Computed values

r2SCAN predicts that Ba4PtTeI2 (P2/m) has a formation enthalpy of -1.64 eV per atom.
r2SCAN+D3(BJ)-ATM predicts that C6H11NO2 (#2) (uniaxial strain ∥ [010]: +1.5%) (remark: doubtful: a label or description may not fit the structure that was computed) has a theoretical Eg of 5.36 eV.
Measurements on IrSi (Pnma) find a volume of 13.99 Å³/atom (diffraction). MS-B86bl predicts that IrSi (#59) has an atomic volume of 13.4 Å³/atom.
LDA predicts that KMgF3 (#221) (in the KCdF3 lattice) has a theoretical smallest direct gap of 5.460 eV.
PBEsol+DMFT predicts that HoFe3Cu2 (#191) has a largest local d moment surviving at long times in the paramagnet of 1.492 μB, a maximum short-time (τ = 0) d-shell moment of 2.229 μB and a quasiparticle mass renormalisation of 3.167.
Experimentally, RuI3 (P63/mcm) has a = 6.982, c = 6.231 Å (powder) and a density of 6 g/cm³ (hexagonal, 298 K). r2SCAN+rVV10 gives RuI3 (P63/mcm) a unit-cell parameter a of 6.988 Å, a unit-cell parameter c of 6.154 Å, a crystallographic density Dx of 6.149 g cm⁻³ and an average nearest-neighbor distance of 2.688 Å.
In experiments on Pt (fc cubic, Fm-3m), the density is 21.5 g/cm³ (293 K). r2SCAN gives Pt (R-3m) a unit-cell parameter a of 2.748 Å, a unit-cell parameter c of 21.15 Å, a crystallographic density Dx of 21.08 g cm⁻³, an average nearest-neighbor distance of 2.748 Å, a shortest bond length from Pt to its first coordination sphere of 2.748 Å and a maximum distance from Pt to its first-shell neighbors of 2.850 Å.
Measurements on unstrained CuInSe2 (I-42d) find a volume of 24.30 Å³/atom (293 K, diffraction). HSE06 gives CuInSe2 (R-3m) (-1.5% biaxial strain in the (0001) plane) an atomic volume of 20.1 Å³/atom.